formula	space group	system	experimental value	method	mean atomic volume [Å³/atom]
ordered Sn$_{0.5}$Ge$_{0.25}$Si$_{0.25}$O$_2$	I-4, No. 82	-	-	PET-OMat-S (machine-learned potential)	10.5
FeCoPtNi	Pmmm, No. 47	-	-	PET-OMat-S (machine-learned potential)	12.4
CsCl-type RbBr	Pm-3m, No. 221	-	RbBr (Fm-3m): volume = 40.65 Å³/atom (diffraction)	PBEsol	33.9
austenitic Ni$_2$MnGa	-	-	-	PBEsol	11.6
hexagonal FeGe	P6/mmm, No. 191	FM	FeGe (P213): volume = 12.89 Å³/atom (diffraction)	PBE	14.5
Sr2Bi2Te5	P-3m1	-	-	rVV10	38.2
MoSi2-type Au$_2$Al	-	-	-	EAM (force field)	17.4
ScAl$_5$N$_6$	C2/m, No. 12	uniaxial strain ε = -2% along [010]	-	PET-OMat-S+D3(BJ) (machine-learned potential)	8.6
ZnGaAlO4	Imma	+1.2% biaxial strain in the (001) plane	-	SevenNet-l3i5 (machine-learned potential)	10.4
ordered ZnSe$_{0.5}$Te$_{0.5}$	P3m1, No. 156	(11-20) plane strained biaxially by +0.75%	-	LDA	24.8
TiPtS$_4$	P2/m, No. 10	-	-	MACE-MPA-0+D3(BJ) (machine-learned potential)	18.8
Ni$_3$In$_2$Sb$_2$	C2/m, No. 12	(001) plane strained biaxially by -1.5%	-	PET-OMat-S (machine-learned potential)	18.1